DFT results

DD-r²SCANH run on Na₂LiTaS₄ (P4̄2m), neutral tantalum on the lithium site, 32-atom cell finished: calculated gap between the highest occupied and lowest unoccupied levels = 3.607 eV
r²SCAN run on Ru₂CoNi₃Al₆ (P3m1), neutral cobalt monovacancy, 48-atom cell finished: mean radial shift ⟨Δr⟩ of the defect's first neighbours (negative if inward) = 0.007 Å, max. displacement of host atoms = 0.064 Å
PBEsol run on NbNi₂ (P6₃/mmc), (101̄0) face, 4.1 Å film finished: γ_surf = 2.6 J m⁻²
LDA run on AuAg₄In (P3m1), (112̄0) face, 5.9 Å film (remark: doubtful: it includes the strain energy of another functional's geometry) finished: γ_surf = 1.2 J m⁻²
PET-OMat-S (machine-learned potential) run on Ti₇NbMo₂Ni₂ (I4mm) finished: average volume per atom = 16 Å³/atom
r²SCAN run on CoNiCu₂ (R3̄m), (112̄0) face, 4.9 Å film finished: calculated band gap = 0.0 eV
MACE-MPA-0 (machine-learned potential) run on Ta₅Ru (C2/m) (remark: without LO-TO splitting) finished: highest-frequency Γ mode without LO–TO splitting = 184 cm^-1
SevenNet-0 (machine-learned potential) run on CsCl-type LaIn (Pm-3m), neutral La vacancy, 32-atom cell, In-rich finished: defect formation energy = 0.3 eV
PBEsol run on ZrFe₃B₂ (P6/mmm), chromium substituting for iron, 1 in 18 finished: DOS near E_F (about ±0.4 eV) = 0.836 states/eV per atom, degree of spin polarisation around E_F = -31.08 %, net spin magnetisation per cell = 15.25 μB, maximum site-projected spin moment = 1.021 μB
HSE06 run on FePdNi (I4mm) (remark: doubtful: it includes the strain energy of another functional's geometry) finished: formation energy from the elements = -0.2 eV per atom
r²SCAN+rVV10 run on Sn₂Te₃ (R3̄m), neutral interstitial boron, 35-atom cell finished: max. displacement of host atoms = 0.267 Å
WC run on Ag12CuAu (Cmmm) (remark: doubtful: it includes the strain energy of another functional's geometry) finished: formation energy from the elements = 0.0 eV per atom
LDA run on barium silicide (P4₃32), bismuth substituting for silicon, 1 in 32 (remark: doubtful) finished: net spin magnetisation per cell = 0.186 μB, maximum site-projected spin moment = 0.006 μB
LDA run on ordered In₀.₆₂₅Ga₀.₃₇₅Se₀.₅S₀.₅ (P1), bromine substituting for selenium (site 2 of 4), 1 in 8 (remark: doubtful) finished: net spin magnetisation per cell = 0.323 μB, maximum site-projected spin moment = 0.067 μB
PBEsol run on ordered Mg₀.₄Zn₀.₆S₀.₈Se₀.₂ (Cm) finished: harmonic mean of the directional hole effective masses = 0.554 m0, arithmetic mean of the Voigt and Reuss shear moduli = 25.24 GPa, aggregate Young's modulus Y (VRH) = 67.21 GPa, VRH Poisson's ratio = 0.332, speed of sound (longitudinal, polycrystalline) = 5.308 km s⁻¹
HSE06 run on ordered Rb₂Cd₀.₅Zn₀.₅Sn (C2/m) finished: formation energy from the elements = -0.2 eV per atom
HSE03 run on Mg₄SnSeS₂Te₂ (Pm) finished: calculated band gap = 0.9 eV
MACE-MPA-0 (machine-learned potential) run on L12 Pd₃Sn, zinc substituting for tin, 1 in 8 finished: substitution energy E_sub = 0.8 eV
OFR2 run on Sc₃Pd₂Al₃Si (P31m) finished: DOS near E_F (about ±0.4 eV) = 0.466 states/eV per atom
r²SCAN run on zinc-blende ZnS (F-43m), Pb substituting for Zn, 1 in 16 finished: unit-cell parameter a = 5.459 Å, mean distance between the dopant and its 4 nearest neighbours = 2.756 Å, ΔV/V (per-atom volumes) = 3.958 %
HSE06 run on potassium tetrafluoromanganate(III) (P2₁/c), (010) face, 11.5 Å film finished: γ_surf = 0.3 J m⁻²
r²SCAN+D4 run on Al₃Ga₂NP₄ (P1) (remark: doubtful: it includes the strain energy of another functional's geometry) finished: formation energy from the elements = -0.7 eV per atom
PET-OMat-S+D3(BJ) (machine-learned potential) run on ordered In₀.₄Ga₀.₄Al₀.₂Sb (I4̄m2) finished: lowest zone-centre optic mode frequency (negative when imaginary) = 33.78 cm^-1
HSE06 run on 2H-ScCuO₂, vanadium substituting for copper, 12.5% V (remark: doubtful) finished: calculated largest spacing between adjacent energy levels near the Fermi level = 0.929 eV; vs lab value: undoped ScCuO2 (3-layer polytype, R-3m): optical gap 3.88 eV (powder, UV-vis absorption spectra)
PBEsol run on AlB2-type manganese diboride, zinc substituting for manganese, 1 in 8 finished: substitution energy E_sub = 3.2 eV
r²SCAN run on Mg4Pt2InAl (P-6m2), (11-20) surface, 11.2 Å film finished: γ_surf = 1.1 J m⁻²
MS-B86bl run on Ti3WAl2C2 (P3m1) finished: DOS near E_F (about ±0.2 eV) = 0.346 states/eV per atom
HSE06+D3(BJ) run on TaW₃S₂Se₆ (Pm), arsenic substituting for selenium (site 5 of 6), 1 in 12 finished: DOS near E_F (about ±0.4 eV) = 0.279 states/eV per atom
Stillinger-Weber (force field) run on CdZn₂STe₂ (P3m1), (112̄0) face, 8.5 Å film finished: γ_surf = 0.8 J m⁻²
SCAN run on ordered Nb₂MoSi₁.₅Ge₀.₅ (Amm2) finished: DOS near E_F (about ±0.4 eV) = 0.573 states/eV per atom
optB88-vdW run on Cd4Hg3S5Se2 (Cm), I substituting for Se (next to 3 Cd and 1 Hg), 1 in 6 (remark: doubtful: it includes the strain energy of another functional's geometry) finished: substitution energy E_sub = 0.0 eV
r²SCAN run on Ta₃Co (Pm3̄n), titanium substituting for tantalum, 1 in 24 finished: unit-cell parameter a = 5.043 Å, mean distance between the dopant and its 14 nearest neighbours = 2.925 Å, ΔV/V (per-atom volumes) = -0.414 %